Calculated properties

r²SCAN+rVV10 predicts that C5H3BrOS (space group P21/c) has a splitting of the top two valence bands of 0.00 eV. DFT-r2SCAN predicts that La6Co3In (space group No. 11) has an average atomic basin volume of lanthanum from Bader analysis of 27.8 Å³, an average atomic basin volume of cobalt from Bader analysis of 25.5 Å³ and an average atomic basin volume of indium from Bader analysis of 42.3 Å³. r²SCAN shifted to the HSE06 gap predicts that B2 CaO has a refractive index extrapolated to infinite wavelength of 1.94, a high-frequency dielectric constant of 3.78, a refractive index at a wavelength of 589 nm of 1.98, an Abbe number of 38, a direct absorption onset at α = 1 μm⁻¹ of 4.82 eV and a calculated absorption onset relative to the band gap of 0.35 eV. In experiments on CaO (Fm-3m), the electronic permittivity is 3.27. In experiments on CaO (cubic, Fm-3m), the refractive index is 1.837 (293 K). DFT-r2SCAN gives HfZr3Sn2C2 (space group P3m1) an average atomic basin volume of hafnium from Bader analysis of 13.8 Å³, an average atomic basin volume of zirconium from Bader analysis of 14.2 Å³, an average atomic basin volume of tin from Bader analysis of 28.5 Å³ and an average atomic basin volume of carbon from Bader analysis of 14.8 Å³. DFT-HSE06 predicts that Na2AlBr5 (space group No. 63) has a calculated band gap Eg of 4.11 eV. r²SCAN+U+rVV10 shifted to the HSE06 gap gives Cr2XeF10 (space group No. 2) a calculated absorption onset relative to the band gap of 0.16 eV, a direct absorption onset at α = 10 μm⁻¹ of 5.05 eV, an absorption coefficient at 589 nm from direct transitions of 0.00 per μm and an ideal solar cell efficiency for a 0.5 μm thick absorber with direct absorption only of 5.0 %. r²SCAN+U predicts that InVF4 (space group No. 15) has an effective mass of holes at 7° to the c-axis of 0.59 mₑ, a m*h,b of 1.9 mₑ and a hole effective mass at 7° from the normal to the bc plane of 4.5 mₑ. DFT-r2SCAN gives Ba3Rh3In (space group No. 63) a per-atom electron population of the occupied Ba(5p) states of 5.9, a barycentre of the filled part of the Ba 5p band referenced to the Fermi energy of -13.69 eV, a per-atom electron population of the occupied Rh(4d) states of 8.7, a barycentre of the filled part of the Rh 4d band referenced to the Fermi energy of -1.79 eV, a per-atom electron population of the occupied In(5s) states of 1.5 and a barycentre of the filled part of the In 5s band referenced to the Fermi energy of -5.77 eV.